{"formula": "HfMn6Ge6", "sg": "P6/mmm", "xc": "PBE", "ΔEf [eV/atom]": -0.3}
{"formula": "MoPt2-type VPt2", "sg": "Immm", "xc": "PBE", "ΔEf [eV/atom]": -0.6, "observed": "formation enthalpy -111.6 kJ/mol (direct synthesis calorimetry at 1473 K)"}
{"formula": "Fe₅B₂Si", "sg": "I4/mcm", "xc": "SevenNet-l3i5 (machine-learned potential)", "ΔEf [eV/atom]": -0.4}
{"formula": "ZrNbSr₂O₆", "sg": "P4/mmm", "xc": "PBE", "ΔEf [eV/atom]": -3.2}
{"formula": "PbCd2S2Se", "sg": "P3m1", "xc": "r2SCAN", "remark": "doubtful: it includes the strain energy of another functional's geometry", "ΔEf [eV/atom]": -0.6}
{"formula": "PdPtS2", "sg": "Pmmm", "case": "Pmmm order with 33% unlike pairs", "xc": "PBE", "ΔEf [eV/atom]": -0.4}
{"formula": "Co₂FeAs₂O₉", "sg": "I4cm", "xc": "PBE+U", "ΔEf [eV/atom]": -1.4}
{"formula": "SnC₃", "sg": "P4̄m2", "xc": "rev-vdW-DF2", "ΔEf [eV/atom]": 1.5}
{"formula": "InB3N2P2", "sg": "P21/m", "xc": "PBE+D3(BJ)", "ΔEf [eV/atom]": 0.0}
{"formula": "InFeO3", "sg": "R3c", "case": "spins ferromagnetic", "xc": "LDA", "ΔEf [eV/atom]": -1.7}
{"formula": "IrSbTe", "sg": "Pca2₁", "xc": "SCAN", "remark": "doubtful: it includes the strain energy of another functional's geometry", "ΔEf [eV/atom]": -0.5}
{"formula": "ZrMg₂GeO₆", "sg": "R3", "xc": "SevenNet-l3i5 (machine-learned potential)", "ΔEf [eV/atom]": -2.5}